Computed values

Calculations on ordered AlTe₀.₅Se₀.₅ (P3m1, No. 156) with rev-vdW-DF2 yield a cell volume per atom of 28 Å3/atom. Calculations on Cd₄Hg₄S₇Se (Pm, No. 6) (+1% biaxial strain in the (001) plane) with PBEsol yield a cell volume per atom of 26 Å3/atom. With AM05, we obtain for Ti3CrMo2N6 (P-6) a cell volume per atom of 10 Å3/atom. Calculations on SrAl₂Si₂ (P3̄m1, No. 164) with PBEsol yield a cell volume per atom of 22 Å3/atom. Calculations on ordered Mg₀.₅Zn₀.₅O (R3m, No. 160) (+2% biaxial strain in the (0001) plane) with PET-OMat-S+D3(BJ) (machine-learned potential) yield a cell volume per atom of 12 Å3/atom. With SevenNet-l3i5 (machine-learned potential), we obtain for stannite Cu2HgSnSe4 (I-42m) a cell volume per atom of 26 Å3/atom. When it is measured, the volume is 24.25 Å³/atom (diffraction). With Stillinger-Weber (force field), we obtain for Zn2SeTe (Pm) (-2.25% biaxial strain in the (001) plane) a cell volume per atom of 25 Å3/atom. With PET-MAD-S 1.6 (machine-learned potential), we obtain for AlInGa2O6 (P-3m1) (+0.5% biaxial strain in the (0001) plane) a cell volume per atom of 11 Å3/atom. Calculations on Ba2CoMoO6 (Fm-3m) (+1% biaxial strain in the (001) plane) with r²SCAN (remark: doubtful: the cells may differ in a second way, such as a distortion that only some of them made, so their differences needn't come from the stated change) yield a cell volume per atom of 13 Å3/atom. In experiments on unstrained Ba2CoMoO6 (Fm-3m), the volume is 13.22 Å³/atom (diffraction). With optB88-vdW, we obtain for Ti₃CoPd₂Ge₃ (Amm2, No. 38) a cell volume per atom of 15 Å3/atom. Calculations on wurtzite HgTe (P6₃mc, No. 186) with r²SCAN+D3(BJ) yield a cell volume per atom of 35 Å3/atom. In experiments on HgTe (F-43m), the volume is 33.70 Å³/atom (diffraction). With SevenNet-l3i5 (machine-learned potential), we obtain for FeCoNi₆ (R3̄m, No. 166) a cell volume per atom of 11 Å3/atom. Calculations on Sb₂STe₂ (R3m, No. 160) (+0.5% biaxial strain in the (0001) plane) with LDA yield a cell volume per atom of 28 Å3/atom. Calculations on MnNiAsBr (P3m1, No. 156) (at 4 GPa) with PBEsol yield a cell volume per atom of 16 Å3/atom. With r²SCAN+rVV10, we obtain for Sn2Sb2Te5 (R3m) (+2% biaxial strain in the (0001) plane) a cell volume per atom of 34 Å3/atom. Calculations on TaVO5 (Pm) (at 3 GPa) with MACE-MPA-0 (machine-learned potential) yield a cell volume per atom of 13 Å3/atom. In experiments on TaVO5 (Pnma) at ambient pressure, the volume is 16.19 Å³/atom (diffraction). Calculations on ordered Mg₀.₄Zn₀.₆O (Imm2, No. 44) (-1.5% biaxial strain in the (001) plane) with LDA yield a cell volume per atom of 11 Å3/atom. With rigid-ion Morse (force field), we obtain for quartz (SiO₂) (P3₂21, No. 154) (+2% uniaxial strain along [0001]) a cell volume per atom of 13 Å3/atom. Experimentally, unstrained SiO2 (P3221) has a volume of 12.56 Å³/atom (diffraction). With MACE-MPA-0+D3(BJ) (machine-learned potential), we obtain for ordered In₀.₇₅Ga₀.₂₅Se (P3m1, No. 156) (+1% uniaxial strain along [1-100]) a cell volume per atom of 29 Å3/atom. Calculations on ThCr2Si2-type BaNi₂As₂ (-1.5% uniaxial strain along [001]) with MACE-MPA-0 (machine-learned potential) yield a cell volume per atom of 20 Å3/atom. Calculations on MgCd3O4 (Cm) (at 5 GPa) with revPBE yield a cell volume per atom of 15 Å3/atom. With r²SCAN+rVV10, we obtain for ordered Sn₀.₅Ge₀.₅O (P4mm, No. 99) a cell volume per atom of 15 Å3/atom. Calculations on Ni₃Cu₃Sn₂ (R3m, No. 160) with PBE yield a cell volume per atom of 14 Å3/atom. With PBE, we obtain for ordered Hf₀.₅Zr₀.₅O₂ (P4̄m2, No. 115) (-0.8% uniaxial strain along [110]) a cell volume per atom of 11 Å3/atom. Calculations on InGa₂N₃ (C222, No. 21) with r²SCAN yield a cell volume per atom of 13 Å3/atom. With r²SCAN, we obtain for VB₂ (P6₃/mmc, No. 194) a cell volume per atom of 8 Å3/atom. Measurements on VB2 (P6/mmm) find a volume of 7.93 Å³/atom (295 K, diffraction). Calculations on CuPt-ordered Ga₀.₅Al₀.₅As (R3m, No. 160) with PBEsol yield a cell volume per atom of 23 Å3/atom. Calculations on In₃TeSeS (Cm, No. 8) (+2% biaxial strain in the (100) plane) with PET-MAD-S 1.6+D3(BJ) (machine-learned potential) yield a cell volume per atom of 32 Å3/atom. Calculations on BaSn₂PAs (P4mm, No. 99) with PET-OMAD-S (machine-learned potential) yield a cell volume per atom of 33 Å3/atom. With PW91, we obtain for B₂NSb (R3m, No. 160) a cell volume per atom of 13 Å3/atom. Calculations on YEr₃V₄O₁₆ (C222, No. 21) with PBE+U yield a cell volume per atom of 14 Å3/atom. With SevenNet-l3i5 (machine-learned potential), we obtain for Ba₂HfPbO₆ (P4/mmm, No. 123) (+4.5% uniaxial strain along [100]) a cell volume per atom of 16 Å3/atom.